Simulation summary

monoclinic In₂Cu₃SnSb₃ (space group Cm) (+3% axial strain in the [010] direction) was studied in GGA-PBEsol, where its average volume per atom equals 21.8 Å³/atom.
Measurements on unstrained Y2Si2O7 (P21/m) find a volume of 12.79 Å³/atom (diffraction). Within GGA-PBEsol, y-YPS (+0.5% (010) biaxial strain) is found to have an average volume per atom of 12.8 Å³/atom.
Within PET-OMAD-S (machine-learned potential), rhombohedral SrIn₂CdCl₆ (space group R3) is found to have an average volume per atom of 29.7 Å³/atom.
rhombohedral KTlI₂ (space group R3̄m) (under 8 GPa) was studied in N12, where its average volume per atom equals 32.4 Å³/atom.
orthorhombic Ba₂GeO₄ (dibarium germanate) (space group Ama2) was studied in MACE-MPA-0 (machine-learned potential), where its average volume per atom equals 18.7 Å³/atom.
Rb2MgZnF6 (space group Fm-3m) was studied in GGA-PBEsol, where its average volume per atom equals 13.6 Å³/atom.
hexagonal SrAuAs (space group P6̄m2) (+2.4% (0001) biaxial strain) was studied in DFT-LDA, where its average volume per atom equals 24.5 Å³/atom.
TbPtAs (space group P42/mmc) was studied in SevenNet-0 (machine-learned potential), where its average volume per atom equals 22.5 Å³/atom.
Within PET-OMat-S (machine-learned potential), monoclinic Pb₁₀SSeTe₈ (space group C2/m) is found to have an average volume per atom of 34.1 Å³/atom.
In the lab, unstrained Ca3SiO (Pnma) shows a volume of 20.98 Å³/atom (diffraction). Within r2SCAN meta-GGA, orthorhombic Ca₃SiO (space group Imma) (-1% axial strain in the [010] direction) is found to have an average volume per atom of 20.8 Å³/atom.
Within GGA-PBEsol, cubic PuAl₃ (space group Pm3̄m) (+3% (001) biaxial strain) is found to have an average volume per atom of 19.4 Å³/atom.
monoclinic Ni₃Bi₂Te₂ (space group C2/m) was studied in PET-OMat-S (machine-learned potential), where its average volume per atom equals 21.1 Å³/atom.
orthorhombic CdHg₃STe₃ (space group Amm2) was studied in optPBE-vdW, where its average volume per atom equals 34.5 Å³/atom.
As measured, Te (P3221) at ambient pressure has a volume of 33.77 Å³/atom (diffraction). rhombohedral Te (tellurium) (space group R3̄) (under 1.5 GPa) was studied in r2SCAN+rVV10, where its average volume per atom equals 32.7 Å³/atom.
In the lab, SiF4 (I-43m) shows a volume of 15.83 Å³/atom (diffraction). Within PET-OMAD-S+D3(BJ) (machine-learned potential), monoclinic SiF₄ (silicon(IV) fluoride) (space group C2/c) (remark: doubtful: it relaxed to a cell whose proportions differ from the given one's by over 8%) is found to have an average volume per atom of 15.0 Å³/atom.
tetragonal AuSi₂ (space group I4/mmm) was studied in SevenNet-0 (machine-learned potential) (remark: doubtful: it relaxed to a cell whose proportions differ from the given one's by over 8%), where its average volume per atom equals 16.9 Å³/atom.